Computed values

| formula | symmetry | system | experiment | functional | remark | net spin moment [μB per atom] |
|---|---|---|---|---|---|---|
| monoclinic VFe2NiPt | P2/m, monoclinic | (1,1) superlattice | - | r2SCAN | doubtful | 0.93 |
| WRh2Co | Ama2 | - | - | PBEsol | - | 0.15 |
| tetragonal Fe3Pd2Pt2Ni | I4mm, tetragonal | (1,1) superlattice | - | HSE12 | doubtful: the cells may be in different spin or electronic states, so their differences needn't come from the stated change | 1.55 |
| SrIrO3 | Cmcm | - | - | OFR2 | - | 0.11 |
| ErVS4 | I41/amd | - | - | r2SCAN0 | - | 0.50 |
| Ce2CuAgO2S2 | P-4m2 | 1 + 1 superlattice | - | PBEsol | - | 0.25 |
| inverse Heusler Fe2CoGe | - | - | saturation moment per atom = 1.25 μB (polycrystal, 5 K, SQUID magnetometry at 5 T) | r2SCAN | - | 1.48 |
| TaCo | Pm-3m | - | - | PBEsol | not the ground state | 0.79 |
| tetragonal Ti4CrMoCo2 | P4/mmm, tetragonal | (1,1) superlattice | - | r2SCAN | - | 0.32 |
| tetragonal V2Fe | I4/mmm, tetragonal | - | - | r2SCAN | doubtful | 0.09 |
| rhombohedral Er2SbSe | R-3m, rhombohedral | - | - | HSE06 | - | 1.52 |
| trigonal HfVSe2S2 | P-3m1, trigonal | (2,2) superlattice | - | PBEsol | - | 0.19 |
| Cr4AsP | P4/mmm | 1 + 1 superlattice | - | PBEsol+SOC | not the ground state | 1.19 |
| orthorhombic RuNiPt4 | Amm2, orthorhombic | - | - | PBEsol | - | 0.24 |
| Mn2CoNiSi2 | Pmc21 | 1 + 1 superlattice | - | r2SCAN | - | 1.15 |
| orthorhombic HfVNi2Ge2 | Pmm2, orthorhombic | (1,1) superlattice | - | LDA | - | 0.00 |
| TaMnNi2 | I4/mmm | - | - | r2SCAN-L | - | 0.64 |
| tetragonal ordered CoAlSi0.5Ge0.5 | P4mm, tetragonal | (1,1) superlattice | - | r2SCAN | doubtful | 0.17 |
| trigonal MnMoIr6 | P-3m1, trigonal | (2,2) superlattice | - | TM | - | 0.34 |
| orthorhombic PtPdNiGa | Pmmm, orthorhombic | - | - | OFR2 | - | 0.18 |
| trigonal Ti3Mn3O | P31m, trigonal | (1,1) superlattice | - | r2SCAN | - | 1.19 |
| cubic Co2FeGa | Fm-3m, cubic | - | saturation moment per atom = 1.29 μB (at 4.2 or 5 K) | HISS | - | 1.49 |
| rhombohedral NbTaCo3Ir | R3m, rhombohedral | - | - | r2SCAN+rVV10 | - | 0.82 |
| tetragonal NiPtAuZn | P4/mmm, tetragonal | (1,1) superlattice | - | v2-sregTM | - | 0.14 |